DFT results

Crystal; Space group; Functional; Average volume per atom [Å³ per atom]; observed
LaTlOSe; P21/m, monoclinic; r2SCAN+rVV10; 24.0; -
Cs2NiCrCl6; C2/m; r2SCAN+U; 28.0; -
PbPtF6 (lead platinum fluoride); R-3m, rhombohedral; PBE; 14.5; -
Zr3IrC (zirconium iridium carbide); Cmcm, orthorhombic; r2SCAN; 17.4; -
MgMnTiVO6; P1; r2SCAN; 10.3; -
RbPrSe2; P63/mmc; PBE; 33.9; RbPrSe2 (R-3m): volume = 32.34 Å³/atom (153 K, diffraction)
Lu2YIr; Pnma; r2SCAN; 25.3; -
RbTaCl6 (rubidium tantalum chloride); F-43m, cubic; r2SCAN+rVV10; 30.1; -
YCo2B2 (yttrium cobalt boride); I4/mmm, tetragonal; r2SCAN; 11.8; volume = 11.84 Å³/atom (diffraction)
CaPbFe2O6 (calcium lead iron oxide); C2/m, monoclinic; r2SCAN+rVV10; 13.7; -
NaScTe2 (sodium scandium telluride); R-3m, rhombohedral; PBE; 29.3; -
BaTiAs2O8; C2/m, monoclinic; r2SCANh; 14.7; -